Calculated properties

According to DFT (r2SCAN), NaSr$_8$Ta$_3$O$_{15}$ (sodium strontium tantalum oxide) (space group P6$_3$/m, hexagonal) has a volume of 16.4 Å³/atom.
According to DFT (r2SCAN), L10 IrTa has a volume of 15.8 Å³/atom. In experiments on IrTa (Pmma), the volume is 15.47 Å³/atom (diffraction).
According to DFT (r2SCAN), Fe2Al5Ge3 (space group P3m1) has a volume of 16.8 Å³/atom.
According to r2SCAN+rVV10, ZrAsP (space group P4/nmm, tetragonal) has a volume of 18.2 Å³/atom.
At the r2SCAN+rVV10 level, HgZnS$_2$ (mercury zinc sulfide) (space group I-42d, tetragonal) shows a volume of 22.2 Å³/atom.
According to revTPSS, intermetallic FeRhAl$_2$ (space group P4/mmm, tetragonal) has a volume of 12.4 Å³/atom.
According to r2SCAN+U, Cr$_2$ReO$_6$ (chromium rhenium oxide) (space group P4$_2$/mnm, tetragonal) has a volume of 10.3 Å³/atom. In the lab, it shows a volume of 10.22 Å³/atom (diffraction).
At the DFT (r2SCAN) level, NiB$_3$ (nickel boride) (space group P-1, triclinic) shows a volume of 7.9 Å³/atom.
According to r2SCAN+rVV10, Zn$_3$O$_2$Se (space group P1, triclinic) has a volume of 15.3 Å³/atom.
According to DFT (r2SCAN), CaNi$_3$Se$_4$ (calcium nickel selenide) (space group P2$_1$/c, monoclinic) has a volume of 18.9 Å³/atom.
At the r2SCAN+U level, NiHf$_2$O$_6$ (nickel hafnium oxide) (space group P2$_1$2$_1$2, orthorhombic) shows a volume of 11.2 Å³/atom.
According to r2SCAN+rVV10, RuS$_2$C$_2$N$_2$ (space group C2/m, monoclinic) has a volume of 15.2 Å³/atom.